DFT results

According to r2SCAN+U, Cu$_{6}$MgOF$_{11}$ in P1 has a magnitude of the O quadrupole coupling constant of 1.62 MHz and a frequency of the uppermost O NQR line of 0.471 MHz.

According to DFT (r2SCAN), BaBe$_{2}$(BO$_{3}$)$_{2}$ in Fddd has a magnitude of the Be quadrupole coupling constant of 0.319 MHz, a frequency of the uppermost Be NQR line of 0.169 MHz, a main component V$_{zz}$ of the EFG tensor at B of 2.80 ×10²¹ V/m², a η$_{Q}$(B) of 0.15, a magnitude of the B quadrupole coupling constant of 2.75 MHz and a frequency of the uppermost B NQR line of 1.38 MHz.

According to DFT (r2SCAN), MgSO4 in Pnma has a magnitude of the S quadrupole coupling constant of 2.63 MHz and a frequency of the uppermost S NQR line of 1.34 MHz. As measured, MgSO4 (Cmcm) has a quadrupole coupling of 2.14 MHz (for S, for ³³S, by solid-state NMR).

According to DFT (r2SCAN), CaZrPt in P4/nmm has a magnitude of the Zr quadrupole coupling constant of 22.2 MHz and a frequency of the uppermost Zr NQR line of 6.65 MHz.

According to DFT (r2SCAN), MgZnW$_{2}$N$_{4}$ (magnesium zinc tungsten nitride) in P$\bar{3}$m1 has a magnitude of the Zn quadrupole coupling constant of 3.43 MHz, a frequency of the uppermost Zn NQR line of 1.03 MHz, a main component V$_{zz}$ of the EFG tensor at W of -3.65 ×10²¹ V/m² and a η$_{Q}$(W) of 0.00.

According to DFT (r2SCAN), GaHfF5 in C2/c has a magnitude of the Hf quadrupole coupling constant of 2763 MHz and a frequency of the uppermost Hf NQR line of 575 MHz.

At the r2SCAN+U level, CrTiO$_{3}$(OH) in Pmc2$_{1}$ shows a magnitude of the Ti quadrupole coupling constant of 15.7 MHz, a frequency of the uppermost Ti NQR line of 3.14 MHz, a main component V$_{zz}$ of the EFG tensor at H of 4.01 ×10²¹ V/m², a η$_{Q}$(H) of 0.01, a magnitude of the H quadrupole coupling constant of 0.277 MHz and a frequency of the uppermost H NQR line of 0.209 MHz.

At the r2SCAN+rVV10 level, Ba2ThTiS6 in C2/m shows a magnitude of the Th quadrupole coupling constant of 463 MHz, a frequency of the uppermost Th NQR line of 128 MHz, a main component V$_{zz}$ of the EFG tensor at Ti of 0.35 ×10²¹ V/m², a η$_{Q}$(Ti) of 0.70, a magnitude of the Ti quadrupole coupling constant of 2.08 MHz and a frequency of the uppermost Ti NQR line of 0.422 MHz.

At the r2SCAN+rVV10 level, SbH2Cl6 in C2/c shows a magnitude of the H quadrupole coupling constant of 0.161 MHz and a frequency of the uppermost H NQR line of 0.121 MHz.

According to DFT (r2SCAN), Sr$_{2}$RhPdZn intermetallic in Imm2 has a magnitude of the Zn quadrupole coupling constant of 22.3 MHz and a frequency of the uppermost Zn NQR line of 6.06 MHz.

At the DFT (r2SCAN) level, HfNb$_{2}$Zn$_{6}$ intermetallic in R$\bar{3}$m shows a magnitude of the Nb quadrupole coupling constant of 146 MHz, a frequency of the uppermost Nb NQR line of 24.3 MHz, a main component V$_{zz}$ of the EFG tensor at Zn of 4.10 ×10²¹ V/m², a η$_{Q}$(Zn) of 0.14, a magnitude of the Zn quadrupole coupling constant of 12.1 MHz and a frequency of the uppermost Zn NQR line of 3.61 MHz.

According to DFT (r2SCAN), Cu$_{3}$AuS$_{2}$ (copper gold sulfide) in R$\bar{3}$m has a magnitude of the S quadrupole coupling constant of 8.21 MHz and a frequency of the uppermost S NQR line of 4.11 MHz.

At the r2SCAN+rVV10 level, monoclinic Cl2 F4 Rb2 Ru1 in C2/m, monoclinic shows a magnitude of the Ru quadrupole coupling constant of 219 MHz, a frequency of the uppermost Ru NQR line of 65.5 MHz, a main component V$_{zz}$ of the EFG tensor at Cl of 16.6 ×10²¹ V/m², a η$_{Q}$(Cl) of 0.29, a magnitude of the Cl quadrupole coupling constant of 32.8 MHz and a frequency of the uppermost Cl NQR line of 16.6 MHz.

According to DFT (r2SCAN), CaTiPt$_{2}$Ga$_{2}$ intermetallic in P$\bar{3}$m1 has a magnitude of the Ti quadrupole coupling constant of 9.93 MHz, a frequency of the uppermost Ti NQR line of 2.13 MHz, a main component V$_{zz}$ of the EFG tensor at Ga of 13.0 ×10²¹ V/m², a η$_{Q}$(Ga) of 0.00, a magnitude of the Ga quadrupole coupling constant of 53.8 MHz and a frequency of the uppermost Ga NQR line of 26.9 MHz.

At the r2SCAN+U level, LiCaMoF$_{6}$ (lithium calcium molybdenum fluoride) in P4$_{2}$nm shows a magnitude of the Ca quadrupole coupling constant of 2.44 MHz, a frequency of the uppermost Ca NQR line of 0.522 MHz, a main component V$_{zz}$ of the EFG tensor at Mo of 2.91 ×10²¹ V/m², a η$_{Q}$(Mo) of 0.15, a magnitude of the Mo quadrupole coupling constant of 1.55 MHz and a frequency of the uppermost Mo NQR line of 0.462 MHz.

At the DFT (r2SCAN) level, MgSi(BO$_{3}$)$_{2}$ in R$\bar{3}$ shows a magnitude of the O quadrupole coupling constant of 5.22 MHz and a frequency of the uppermost O NQR line of 1.41 MHz.

According to r2SCAN+rVV10, KSr$_{2}$LaSe$_{4}$ (potassium strontium lanthanum selenide) in P2/m has a magnitude of the La quadrupole coupling constant of 32.7 MHz and a frequency of the uppermost La NQR line of 6.97 MHz.

According to DFT (r2SCAN), La3NiSn in P63/mmc has a magnitude of the Ni quadrupole coupling constant of 5.64 MHz, a frequency of the uppermost Ni NQR line of 2.82 MHz, a main component V$_{zz}$ of the EFG tensor at Sn of -5.21 ×10²¹ V/m² and a η$_{Q}$(Sn) of 0.00.

According to DFT (r2SCAN), Hf2ZnIn in I4/mmm has a magnitude of the Zn quadrupole coupling constant of 14.6 MHz, a frequency of the uppermost Zn NQR line of 4.38 MHz, a main component V$_{zz}$ of the EFG tensor at In of -10.9 ×10²¹ V/m², a η$_{Q}$(In) of 0.00, a magnitude of the In quadrupole coupling constant of 203 MHz and a frequency of the uppermost In NQR line of 33.9 MHz.

At the DFT (r2SCAN) level, SrPdCu intermetallic in P$\bar{6}$m2 shows a magnitude of the Pd quadrupole coupling constant of 84.0 MHz, a frequency of the uppermost Pd NQR line of 25.2 MHz, a main component V$_{zz}$ of the EFG tensor at Cu of 4.79 ×10²¹ V/m², a η$_{Q}$(Cu) of 0.00, a magnitude of the Cu quadrupole coupling constant of 25.5 MHz and a frequency of the uppermost Cu NQR line of 12.7 MHz.

According to r2SCAN+rVV10, C$_{6}$H$_{8}$BKN$_{4}$ in Cmc2$_{1}$ has a magnitude of the B quadrupole coupling constant of 1.38 MHz and a frequency of the uppermost B NQR line of 0.736 MHz.

At the r2SCAN+rVV10 level, Ba$_{6}$Sb$_{2}$AsSe in P2$_{1}$/c shows a magnitude of the As quadrupole coupling constant of 31.2 MHz, a frequency of the uppermost As NQR line of 16.9 MHz, a main component V$_{zz}$ of the EFG tensor at Se of -3.37 ×10²¹ V/m² and a η$_{Q}$(Se) of 0.89.

At the r2SCAN+rVV10 level, Bi$_{2}$AlS$_{4}$Cl in C2/m shows a magnitude of the Al quadrupole coupling constant of 6.20 MHz, a frequency of the uppermost Al NQR line of 1.80 MHz, a main component V$_{zz}$ of the EFG tensor at Cl of -8.04 ×10²¹ V/m², a η$_{Q}$(Cl) of 0.64, a magnitude of the Cl quadrupole coupling constant of 15.9 MHz and a frequency of the uppermost Cl NQR line of 8.47 MHz.

At the r2SCAN+U+rVV10 level, CrICl2 in C2/m shows a magnitude of the I quadrupole coupling constant of 798 MHz, a frequency of the uppermost I NQR line of 238 MHz, a main component V$_{zz}$ of the EFG tensor at Cl of -12.2 ×10²¹ V/m², a η$_{Q}$(Cl) of 0.43, a magnitude of the Cl quadrupole coupling constant of 24.1 MHz and a frequency of the uppermost Cl NQR line of 12.4 MHz.

At the r2SCAN+U level, RbMn(NO$_{2}$)$_{3}$ in R3 shows a magnitude of the Mn quadrupole coupling constant of 15.6 MHz, a frequency of the uppermost Mn NQR line of 4.68 MHz, a main component V$_{zz}$ of the EFG tensor at N of -10.9 ×10²¹ V/m², a η$_{Q}$(N) of 0.31, a magnitude of the N quadrupole coupling constant of 5.38 MHz and a frequency of the uppermost N NQR line of 4.45 MHz.

According to DFT (r2SCAN), Sr$_{2}$LaSbO$_{6}$ in P2$_{1}$/c has a magnitude of the La quadrupole coupling constant of 20.2 MHz, a frequency of the uppermost La NQR line of 4.16 MHz, a main component V$_{zz}$ of the EFG tensor at Sb of 1.28 ×10²¹ V/m², a η$_{Q}$(Sb) of 0.91, a magnitude of the Sb quadrupole coupling constant of 16.8 MHz and a frequency of the uppermost Sb NQR line of 4.50 MHz.

According to r2SCAN+rVV10, Sr$_{2}$ThHfP$_{4}$ (strontium thorium hafnium phosphide) in P2/m has a magnitude of the Hf quadrupole coupling constant of 443 MHz and a frequency of the uppermost Hf NQR line of 94.7 MHz.

According to r2SCAN+rVV10, Rb2CoFeSe4 in Fddd has a magnitude of the Co quadrupole coupling constant of 28.4 MHz, a frequency of the uppermost Co NQR line of 5.96 MHz, a main component V$_{zz}$ of the EFG tensor at Fe of -1.32 ×10²¹ V/m², a η$_{Q}$(Fe) of 0.95, a main component V$_{zz}$ of the EFG tensor at Se of -10.7 ×10²¹ V/m² and a η$_{Q}$(Se) of 0.30.

At the r2SCAN+rVV10 level, Tl$_{2}$SnAs$_{2}$Se$_{6}$ in P$\bar{3}$ shows a magnitude of the As quadrupole coupling constant of 121 MHz, a frequency of the uppermost As NQR line of 60.3 MHz, a main component V$_{zz}$ of the EFG tensor at Se of -32.1 ×10²¹ V/m² and a η$_{Q}$(Se) of 0.97.

At the r2SCAN+rVV10 level, Na$_{2}$CaZnBi$_{2}$ intermetallic in Pmc2$_{1}$ shows a magnitude of the Zn quadrupole coupling constant of 6.84 MHz and a frequency of the uppermost Zn NQR line of 1.83 MHz.

According to DFT (r2SCAN), NbVWMo$_{2}$ intermetallic in P2$_{1}$/m has a magnitude of the V quadrupole coupling constant of 0.376 MHz, a frequency of the uppermost V NQR line of 0.080 MHz, a main component V$_{zz}$ of the EFG tensor at W of 3.94 ×10²¹ V/m² and a η$_{Q}$(W) of 0.59.

At the DFT (r2SCAN) level, Ba$_{2}$Ag$_{6}$ZnGa intermetallic in R$\bar{3}$m shows a magnitude of the Ga quadrupole coupling constant of 17.2 MHz and a frequency of the uppermost Ga NQR line of 8.58 MHz.